Simulation summary

According to AM05, tetragonal GeHfN8Si4 (space group I-4) ((001)-plane biaxial strain: -4.5%) has a computed direct gap E_g,dir of 2.517 eV.
According to HSE06@PBE, cubic BAs (space group F-43m) (+1% biaxial strain in the (001) plane) has a computed direct gap E_g,dir of 3.883 eV. In the lab, unstrained BAs (zinc blende, F-43m) shows a smallest direct gap of 4.12 eV (300 K, spectroscopic ellipsometry).
At the GW (G0W0@PBE) level, MgZnO2 (space group P3m1) (at 10 GPa) shows a computed direct gap E_g,dir of 3.350 eV. As measured, MgZnO2 (alloy, P63mc) has a band gap of 4.5 eV (film).
At the GW (G0W0@PBE) level, hexagonal lithium aluminate (LiAlO2) (space group P6_3/mmc) shows a computed direct gap E_g,dir of 6.017 eV.
According to r2SCAN+D3(BJ), trigonal tellurium (space group P3_221) ((0001)-plane biaxial strain: -0.8%) has a computed direct gap E_g,dir of 0.248 eV. Experiment gives unstrained Te (hexagonal, P3121) a band gap of 0.33 eV.
According to HSEsol, tetragonal tin dioxide (SnO2) (space group I-4) has a computed direct gap E_g,dir of 3.794 eV. Measurements on SnO2 (P42/mnm) find a band gap of 3.6 eV (0 K).
At the PBEsol level, tetragonal AgLi2N (space group P4/mmm) shows a computed direct gap E_g,dir of 0.769 eV.
According to GW (G0W0@PBE), fluorite titanium dioxide has a computed direct gap E_g,dir of 2.883 eV. In experiments on TiO2 (anatase, I41/amd), the smallest direct gap is 3.5 eV.
According to HSE06@PBE, NaLaSn2O6 (space group Fm-3m) (at 12 GPa) has a computed direct gap E_g,dir of 4.015 eV.
At the PBE+D3 level, rock-salt SrTe (space group Fm-3m) (-2.4% biaxial strain in the (111) plane) shows a computed direct gap E_g,dir of 2.222 eV. In the lab, unstrained SrTe (Fm-3m) shows a smallest direct gap of 3.6 eV (optical spectroscopy).
According to vdW-DF-cx, trigonal selenium (Se) (space group P3_121) has a computed direct gap E_g,dir of 0.374 eV. Experimentally, Se (β, P21/c) has a band gap of 1.74 eV.
At the PBE level, rock-salt calcium selenide (space group Fm-3m) ([110] axis strained uniaxially by +1.5%) shows a computed direct gap E_g,dir of 2.955 eV. In experiments on unstrained CaSe (NaCl structure, Fm-3m), the smallest direct gap is 4.9 eV (2 K, at X).
According to GW (G0W0@PBE), orthorhombic disilicon dinitride oxide (Si2N2O) (space group Cmc2_1) ((010)-plane biaxial strain: +1.2%) has a computed direct gap E_g,dir of 6.864 eV.
At the PBE level, rhombohedral barium carbonate (BaCO3) (space group R3m) shows a computed direct gap E_g,dir of 4.541 eV.
At the LAK level, monoclinic cadmium metastannate (CdSnO3) (space group C2/m) ((001) biaxial strain, ε_∥ = -3%, ε_⊥ = 0) shows a computed direct gap E_g,dir of 1.544 eV. As measured, unstrained CdSnO3 (Pnma) has an optical gap of 3.0 eV (at an unstated temperature).
At the PBE0@PBE level, Ga4TeSe2S (space group P3m1) (+1% uniaxial strain along [11-20], other dimensions held) shows a computed direct gap E_g,dir of 1.633 eV.
According to PBE, tetragonal GeS4Sc2 (space group I-4m2) has a computed direct gap E_g,dir of 1.043 eV.
According to WC+SOC, CsCl-type cesium iodide has a computed direct gap E_g,dir of 3.319 eV. As measured, CsI (Pm-3m) has a band gap of 6.4 eV (host lattice of activated phosphor).
According to PBEsol, rhombohedral AsNa2O6Ta (space group R-3) has a computed direct gap E_g,dir of 2.437 eV.
At the rVV10 level, rhombohedral Al2GaIn2N5 (space group R3m) shows a computed direct gap E_g,dir of 0.598 eV.
At the PBE+D3 level, tetragonal Al2Ga3InN6 (space group P-4m2) ((001) biaxial strain, ε_∥ = +3%, ε_⊥ = 0) shows a computed direct gap E_g,dir of 1.211 eV.
At the PBEsol level, YLuO3 (space group R3c) shows a computed direct gap E_g,dir of 4.228 eV.
According to HSE06@PBE, InGa3Al3Sb7 (space group Cm) has a computed direct gap E_g,dir of 1.151 eV.
At the HSE06@PBE level, orthorhombic Br5CsIPdRb (space group Imm2) ([010]–[100] shear strain: +3%) shows a computed direct gap E_g,dir of 1.133 eV.